First-principles data

When MoTa$_{2}$C$_{3}$ (P$\bar{3}$m1) is calculated with PBEsol, the volume per atom is 10.7 Å³ per atom.
When CaScSiH (P$\bar{6}$m2) is calculated with LDA (remark: without LO-TO splitting), the highest phonon wavenumber at q = 0 (without LO–TO splitting) is 1197 cm-1.
We ran r²SCAN on Li$_{3}$As (Fm$\bar{3}$m) (remark: doubtful) and found that its ⟨d$_{NN}$⟩ is 2.632 angstrom, its unit-cell parameter a is 6.078 angstrom and its mean bond length between the As site and its 8 nearest neighbours is 2.632 angstrom. In experiments on Li3As (Fm-3m), a = 6.214 Å (powder X-ray diffraction).
We ran r²SCAN on WSiC2 (R3m) and found that its volume per atom is 11.6 Å³ per atom.
When TiMo (Pm$\bar{3}$m) is calculated with PET-OMAD-S (machine-learned potential), the aggregate compressional wave velocity V$_{P}$ is 4.856 km s⁻¹, the transverse wave speed c$_{T}$ in a polycrystalline solid is 1.497 km s⁻¹ and the θ$_{D}$ from the mean sound velocity is 204.6 K.
We ran LDA on BeHgS$_{2}$ (P$\bar{4}$m2) and found that its θ$_{D}$ from the mean sound velocity is 289.0 K.
We ran PBEsol on B2 LaMg (Pm$\bar{3}$m) and found that its volume per atom is 29.9 Å³ per atom. Experiment gives it a volume of 31.05 Å³/atom (diffraction).
We ran PBEsol on Ge$_{5}$C$_{3}$ (P$\bar{4}$3m) and found that its aggregate compressional wave velocity V$_{P}$ is 6.779 km s⁻¹, its transverse wave speed c$_{T}$ in a polycrystalline solid is 4.126 km s⁻¹ and its θ$_{D}$ from the mean sound velocity is 559.1 K.